Computed values

monoclinic gallia(100) surface, slab thickness = 12.1 Å / DFT-PBE / ionization potential: 7.0 eV
Pd [Fm-3m], (001) surface, 5.9 Å film / vdW-DF-cx / density of states within about 0.2 eV of the Fermi level: 2.233 states/eV per atom
bcc indium metal(001) surface, slab thickness = 11.5 Å / revPBE / work function: 3.7 eV [expt.: In (phase not stated): work function = 4.12 eV (polycrystal or average over low-index faces)]
cubic diamond (carbon), (111) face, H-terminated 8.2 Å slab / DFT-r2SCAN (remark: doubtful: it includes the strain energy of another functional's geometry) / surface energy relative to the bulk and H2 molecules: -0.945 J/m²
Cu2HfP2 [P-3m1], neutral Hf vacancy, 30-atom cell / DFT-PBEsol / density of states within about 0.4 eV of the Fermi level: 0.316 states/eV per atom
β-PdCu(110) surface, slab thickness = 12.8 Å / EAM (force field) (remark: doubtful: this method may have relaxed the cell to another structure than the given one) / surface energy: 1.5 J/m²
Ge2SbAsTe5 [P3m1, No. 156], neutral vacancy on the Te sublattice (VTe) (next to 3 As and 3 Ge), 36-atom simulation cell, with respect to the elemental phases / DFT (LDA) (remark: doubtful: it includes the strain energy of another functional's geometry) / formation energy: 2.4 eV
WMo3S7Se [P3m1, No. 156], neutral Mo-on-W antisite defect (MoW), 48-atom simulation cell, with respect to the elemental phases / optB88-vdW (remark: doubtful: it includes the strain energy of another functional's geometry) / formation energy: -0.1 eV
CoCuAl(110) surface [F-43m, No. 216], slab thickness = 7.9 Å / DFT-PBE (remark: doubtful: the cells may differ in a second way, such as a distortion that only some of them made, so their differences needn't come from the stated change) / work function: 4.1 eV
SnGeSb4Te8 [Cm, No. 8], isolated sheet, layer number N = 1 / PBE+D3(BJ) / mean distance to the nearest neighbour: 2.964 Å / height between the outermost atoms: 11.22 Å / lattice constant a: 4.233 Å / lattice constant b: 7.339 Å
PtSeTe(11-20) surface [P3m1, No. 156], slab thickness = 7.8 Å / DFT-PBEsol / mean distance to the nearest neighbour: 2.509 Å / distance between the film's outermost nuclei: 5.959 Å / shortest distance between two atoms: 2.418 Å
manganese diselenide [Pa-3, No. 205] / DFT-r2SCAN (remark: not the ground state) / density of states within about 0.4 eV of the Fermi level: 0.536 states/eV per atom / spin polarisation near the Fermi level: -7.72 % / largest spin moment on one atom: 3.146 μB [expt.: MnSe2 (cubic, Pa-3): ordered moment = 5 μB (for Mn, 4.2 K)]
ZrPtSi(001) surface [Pnma, No. 62], slab thickness = 3.8 Å / MACE-MPA-0+D3(BJ) (machine-learned potential) / surface energy: 2.7 J/m²
Y2ScAlN4 [R3m, No. 160] / MACE-MPA-0 (machine-learned potential) / lowest optical phonon at the zone centre (negative if imaginary): 111.2 cm⁻¹
Al7P3SbAs3 [P1, No. 1] / DFT-PBE / mean distance from Sb to its 4 nearest neighbours: 2.637 Å
Ag2GeS3 [Cmc2_1, No. 36] / r2SCAN0 / calculated band gap: 2.6 eV [expt.: optical gap = 2.04 eV (extrapolated as for an indirect gap, at an unstated temperature, by diffuse reflectance, on a polycrystalline sample)]